Simulation summary

ZnAl2As2Te in Pmn21 by r²SCAN => formation energy -0.6 eV per atom
orthorhombic Rb2HfO3 in No. 63 by r2SCAN+rVV10 => computed band gap 4.2 eV
tetragonal NaBa2Th2Os6Si6 in No. 139, (001)-oriented surface by r²SCAN => work function 2.5 eV
HfTaC2 in I41/amd, (100) surface by r²SCAN => work function 3.3 eV
monoclinic (H3O)4(N2O5)(NO3)4 in No. 5 by r2SCAN+rVV10 => net magnetic moment 0.0 μB per atom
triclinic MoSn15Ge31Si16N in No. 1 by r²SCAN => shear modulus 42 GPa, Young's modulus 105 GPa
cubic Cs3TeF in No. 221 by r2SCAN+rVV10 => density 4.70 g/cm³, energy above competing phases -50 meV/atom, cohesive energy 3.12 eV/atom
Ni5CdB4 in C2/m, (001) surface, slab: large by r²SCAN => adsorption energy of H by r2SCAN -0.30 eV, adsorption energy of CH3 by r2SCAN 0.79 eV, adsorption energy of H less that of CH3 by r2SCAN -1.09 eV
monoclinic SnSi9 in No. 9, (010)-oriented surface by r²SCAN => surface energy 1.5 J/m²
trigonal ScGeSe3 in No. 162 by r2SCAN+rVV10 => density 4.70 g/cm³, energy above competing phases 15 meV/atom, cohesive energy 4.38 eV/atom
WTeSe in P63mc by G0W0 from r2SCAN (with r2SCAN's spin-orbit coupling added) => computed least direct gap by G0W0 with spin-orbit coupling 1.40 eV, computed excess of the least direct gap over the band gap by G0W0 with spin-orbit coupling 0.31 eV
K2Ba3Sb3 in P63/mcm by HSE => computed band gap 0.0 eV
rhombohedral BaHgO2 in No. 166 by HSE => volume 24 Å³ per atom [expt.: BaHgO2 (P6322): volume 20.59 Å³/atom (diffraction)]
gasparite-(La) (lanthanum arsenate) by r²SCAN => volume 14 Å³ per atom
CsCr6Te8 in P-3 by GGA-PBEsol => shear modulus 25 GPa, Young's modulus 63 GPa
orthorhombic MgCd3O4 in No. 31 by r²SCAN => density 5.88 g/cm³, energy above competing phases 88 meV/atom, cohesive energy 3.63 eV/atom